crystal; symmetry; system; theory; volume [Å³/atom]; expt.
FeRuIr4; P2/m; -; PBEsol; 13.5; -
ruthenium(VIII) oxide (RuO₄); #15; +1% (001) biaxial strain; HSE06+D3; 16.6; -
ordered Sn₀.₈₇₅Si₀.₁₂₅; #115; -; r2SCAN; 33.2; -
Mg2Fe3Ga; R-3m; -; PBEsol; 14.0; -
Nb₄Zr; #12; -; r2SCAN; 18.9; -
CdBa₂O₃; #139; -; SevenNet-l3i5 (machine-learned potential); 19.9; -
tungsten trisulphide (WS₃); #221; under uniaxial strain of +1% in the [111] direction; PET-OMat-S (machine-learned potential); 25.7; -
In₃B₅N₅P₃; #156; -; rev-vdW-DF2; 12.2; -
B2 CuSc; Pm-3m; -; PBEsol; 16.6; volume = 17.26 Å³/atom (diffraction)
Pb₂Au₂ScY; #156; -; MS-PBEl; 23.7; -
CS2; Pnma; -; BEEF-vdW; 31.8; -
ordered HgS₀.₅Te₀.₅; #160; -; Stillinger-Weber (force field); 29.0; -